Task: estimate the DFT (r2SCAN) result for cubic GaN ((110)-plane biaxial strain: -3%, cell clamped out of plane).
Answer: calculated band gap 2.41 eV
Experimentally, unstrained GaN (zincblende, F-43m) has a band gap of 3.3 eV (0 K).

Task: estimate the hybrid DFT (HSE06) result for monoclinic ZnCdMg<sub>2</sub>SeS<sub>3</sub> (Cm, #8).
Answer: calculated band gap 3.19 eV

Q: What does HSE06+D3(BJ) give for monoclinic NOCl (P2<sub>1</sub>/c, #14) (under 6 GPa pressure) (remark: doubtful: it relaxed to a cell whose proportions differ from the given one's by over 8%)?
A: The calculated band gap is 3.04 eV.

Q: What does Hartree-Fock give for epsilon-InSe?
A: The calculated band gap is 6.88 eV.
In experiments on it, the band gap is 1.31 eV (4 K, near-band-edge photoluminescence peak).